First-principles data

ordered Cd0.8Zn0.2Te [Cm, #8], neutral vacancy on the tellurium sublattice (V_{Te}) (site 2 of 5), 30-atom cell, from the pure elements
functional: GGA-PBEsol
formation energy: 2.46 eV

In5N2As3 [R3m]
functional: r²SCAN
density of states within about 0.2 eV of the Fermi level: 0.128 states/eV per atom

CdHgZn2S4 [Pm]
functional: PBEsol+D3
mean electron effective mass: 0.10 electron masses

Cu4SnP10 [R3m, #160], phosphorus-site germanium (Ge_{P}) (site 1 of 4), 1 in 20
functional: MACE-MPA-0 (machine-learned potential)
substitution energy: 0.47 eV

ordered Ga1.5Al0.5O3 [Cm, #8], neutral vacancy on the oxygen sublattice (V_{O}) (site 6 of 6), 30-atom cell
functional: GGA-PBEsol
mean outward shift of the defect site's first shell of neighbours: -0.120 Å
largest shift of a host atom: 0.533 Å

ordered GaP0.5As0.5 (100) surface [Pmn21, #31], 7.9 Å film
functional: r²SCAN
ionization potential: 5.43 eV

CuAl5 [Cmmm], (100) surface, 5.9 Å film
functional: EAM (force field)
surface energy: 1.04 J/m²

VSi2 (vanadium disilicide) [Fddd, #70]
functional: PET-OMAD-S (machine-learned potential)
formation energy: -0.58 eV per atom
lab value: VSi2 (P6222): formation enthalpy = -125.52 kJ/mol (298 K)

PdSe [P63/mmc], (11-20) surface, 7.6 Å film
functional: GGA-PBEsol
density of states within about 0.2 eV of the Fermi level: 0.573 states/eV per atom

beta-aluminum hydride
functional: PET-OMAD-S (machine-learned potential)
formation energy: -0.02 eV per atom
lab value: formation enthalpy = -8.001 kJ/mol (powder, DSC)

Ca2N, (11-20) film, about 9 Å thick, with Sr for the outermost Ca
functional: GGA-PBE
density of states within about 0.2 eV of the Fermi level: 0.378 states/eV per atom

Li2CuGe (110) surface [F-43m, #216], 4.2 Å film
functional: GGA-PBE
mean distance to the nearest neighbour: 2.448 Å
distance between the film's outermost nuclei: 2.662 Å
shortest distance between two atoms: 2.353 Å

Cu2CdSnTe4 [I-42m], neutral Cd vacancy, 32-atom cell, from the pure elements
functional: PET-OMat-S (machine-learned potential)
formation energy: 1.37 eV

InTe (indium monotelluride) [Fm-3m, #225], (001) surface, 9.4 Å film
functional: rVV10
surface energy: 0.37 J/m²

ReSTe [I-4m2, #119], neutral vacancy on the sulfur sublattice (V_{S}), 24-atom cell
functional: GGA-PBE
mean outward shift of the defect site's first shell of neighbours: -0.026 Å
largest shift of a host atom: 0.061 Å

3C-SiC [F-43m], B substituting for C, 1 in 27
functional: r²SCAN
substitution energy: 2.64 eV

WMoO6 [P4mm], neutral O vacancy (next to 1 Mo), under -1.6% of biaxial strain in the (001) plane, 32-atom cell
functional: GGA-PBE
remark: doubtful: the moment doesn't fit the electron count, so bands are partly filled on this k-mesh
calculated widest gap near the Fermi level: 0.258 eV
calculated gap between filled and empty levels: 0.000 eV

anti-CdI2-type silver subfluoride, neutral vacancy on the fluorine sublattice (V_{F}), 27-atom cell
functional: r²SCAN
density of states within about 0.4 eV of the Fermi level: 0.136 states/eV per atom

Zn2Ni2TiSiO8 [Imm2, #44]
functional: CHGNet 0.3.0 (machine-learned potential)
transverse speed of sound in a polycrystal: 3.011 km/s
elastic Debye temperature: 461.9 K

In5GaN6 (10-10) surface [P31m, #157], 10.4 Å film
functional: r²SCAN
ionization potential: 5.35 eV

Cd2HgS2Te (11-20) surface [P3m1, #156], 4.3 Å film
functional: PW91
electron affinity: 3.80 eV

PbBr2 [Pnma], sheet, 1 layer
functional: r2SCAN+rVV10
electron affinity: 4.06 eV

ZrN (zirconium nitride) [P63/mmc, #194], nitrogen-site boron (B_{N}), under +0.8% of biaxial strain in the (0001) plane, 1 in 18
functional: GGA-PBEsol
lattice constant a: 3.190 Å
lattice constant c: 5.439 Å
mean distance from the doped site to its 6 nearest neighbours: 2.317 Å
change in volume per atom: 0.350 %

LuOF (lutetium oxyfluoride) [R-3m, #166], (0001) surface, 18.6 Å film
functional: LAK
remark: doubtful: it includes the strain energy of another functional's geometry
surface energy: 1.15 J/m²

ZrMoTe8 [P422], (100) surface, 13.1 Å film
functional: GGA-PBE
surface energy: 0.17 J/m²

Ga5AlN6 [P3m1], Si substituting for Ga (site 2 of 5), 20% Si
functional: GGA-PBE
remark: doubtful
net spin moment of the cell: 0.314 μB
largest spin moment on one atom: 0.157 μB

ordered Sn0.25Si0.75 [P-4m2, #115], silicon-site gallium (Ga_{Si}) (next to 2 Si and 2 Sn), 1 in 24
functional: GGA-PBEsol
calculated gap between filled and empty levels: 0.000 eV

HfZr2N3 (001) surface [Immm, #71], 4.8 Å film
functional: GGA-PBE
work function: 3.08 eV

1T-TaSe2 [P-3m1], P substituting for Se, under -3% of biaxial strain in the (0001) plane, 12.5% P
functional: rev-vdW-DF2
density of states within about 0.4 eV of the Fermi level: 0.441 states/eV per atom

Ag2O (silver oxide), (111)-oriented slab, about 11 Å thick, with Se for the outermost O
functional: GGA-PBEsol
ionization potential: 5.10 eV

In2GaP2As (100) surface [Imm2, #44], 4.2 Å film
functional: GGA-PBE
electron affinity: 3.54 eV

NbAs (niobium arsenide) [I41md, #109], (100) surface, 6.9 Å film
functional: rev-vdW-DF2
work function: 4.79 eV